Calculated properties

r2SCAN gives Cs$_{2}$Cd$_{2}$BrCl$_{5}$ in #8 a m$_{e}$* of 0.43 m_e.

PBEsol predicts that FrIrF$_{6}$ in #148 has a magnetization M of 0.25 μB/atom.

HSE06 predicts that alpha-silver gallium oxide has a computed lowest direct band-gap energy E$_{dir}$ of 3.456 eV. When AgGaO2 (Pna21) is measured, the band gap is 2.19 eV (powder).

M06-SX gives Cd$_{2}$Zn$_{2}$STe$_{3}$ in #6 (in the unit cell of Hg$_{2}$Zn$_{2}$STe$_{3}$) a computed lowest direct band-gap energy E$_{dir}$ of 0.901 eV.

rVV10 predicts that Ti2PdTe3Se3 in R3 (on the lattice of PdPt2Te3Se3) has a softest optical mode frequency at q = 0 (negative if unstable) of 61.63 cm⁻¹.

r2SCAN predicts that ScAl$_{5}$N$_{6}$ in #157 has a cell volume per atom of 11.0 Å³ per atom.

r2SCAN gives CaCdAsH in P63mc a softest optical mode frequency at q = 0 (negative if unstable) of 60.13 cm⁻¹, an orientationally averaged electronic relative permittivity ε$_{r}$,∞ of 8.153 and a mean long-wavelength refractive index of 2.855.

PBEsol gives Na$_{2}$LiN$_{9}$ in #12 a total (electronic + ionic) dielectric constant of 7.5.

B1WC predicts that MgGeP$_{2}$O$_{8}$ in #12 has a computed band gap of 5.34 eV.

HSE06 gives ordered Ga$_{0.2}$Al$_{0.8}$N in #44 a computed band gap of 4.37 eV.

r2SCAN+D3(BJ) gives SiSeS in #10 a cell volume per atom of 19.9 Å³ per atom.

r2SCAN gives CaIr$_{2}$As$_{2}$ in #139 a softest optical mode frequency at q = 0 (negative if unstable) of 95.82 cm⁻¹.

r2SCAN-L predicts that Hf2Cu2Si2AsP in P4mm has an electronic DOS in a window of about ±0.2 eV centered on the Fermi energy of 0.166 states/eV per atom.

MACE-MPA-0 (machine-learned potential) gives TiGe in #198 a softest optical mode frequency at q = 0 (negative if unstable) of 65.88 cm⁻¹.

AM05 predicts that delafossite copper indium oxide has a cell volume per atom of 13.7 Å³ per atom. Experimentally, it has a volume of 13.60 Å³/atom (diffraction).

r2SCAN gives Cs2LiLuCl6 in Fm-3m a cell volume per atom of 28.2 Å³ per atom.

LDA gives Zr2SSe2Te in Pm an electronic DOS in a window of about ±0.4 eV centered on the Fermi energy of 0.183 states/eV per atom.

AM05 gives BaCo$_{2}$C$_{2}$ in #139 (remark: without LO-TO splitting) a top zone-centre optical mode of 623 cm⁻¹.

r2SCAN+rVV10 gives chalcopyrite BeSnAs$_{2}$ in #122 a cell volume per atom of 22.1 Å³ per atom.

PBEsol predicts that Y$_{2}$NBi in #129 (-1% (110) biaxial strain) (remark: without LO-TO splitting) has a top zone-centre optical mode of 510 cm⁻¹.

PET-OMAD-S (machine-learned potential) gives Ge$_{3}$TiO$_{8}$ in #10 a cell volume per atom of 9.6 Å³ per atom.

r2SCAN0 predicts that KMg2Cd2P3 in R-3m has a computed lowest direct band-gap energy E$_{dir}$ of 2.364 eV.

r2SCAN gives Ir6SiGe in I-42m (+1.5% uniaxial strain along [001]) a unit-cell parameter a of 5.239 Å, a cell parameter along the c axis of 8.201 Å, a density of 18.50 g/cm³, a mean distance to the closest neighbouring atom of 2.491 Å, a shortest Si–neighbor distance in the first coordination shell of 2.439 Å and a longest Si bond length in the first coordination shell of 2.620 Å.

HSE06 gives LuAu$_{4}$ in #139 (in the unit cell of LaAu$_{4}$) an electronic DOS in a window of about ±0.2 eV centered on the Fermi energy of 0.384 states/eV per atom.

optPBE-vdW predicts that CaTiPt$_{2}$Ge in #119 has a cell volume per atom of 19.5 Å³ per atom.

HSE06 gives ZnHgSTe in Pmm2 a computed band gap of 0.54 eV.

HSE06 predicts that Sr$_{2}$SiGeO$_{6}$ in #4 has a computed band gap of 5.74 eV.

PET-MAD-S 1.6 (machine-learned potential) predicts that RhCu$_{4}$ in #139 has a formation energy per atom of 0.05 eV atom⁻¹.

optB88-vdW gives MgMo$_{2}$Si$_{2}$ in #127 a computed band gap of 0.00 eV.

PBEsol gives ScPt$_{2}$Ga in #119 a formation energy per atom of -0.96 eV atom⁻¹.

r2SCAN gives HfZr3V4Ge4 in I4mm a cell volume per atom of 16.7 Å³ per atom.

PBEsol predicts that Zn8SeTe7 in P-4m2 has a harmonic average of the effective mass of holes over crystal directions of 0.184 m_e, a shear modulus (VRH average) of 24.64 GPa, a Hill Young's modulus E$_{H}$ of 63.79 GPa, a C$_{11}$ of 90.48 GPa and a C$_{12}$ of 24.04 GPa.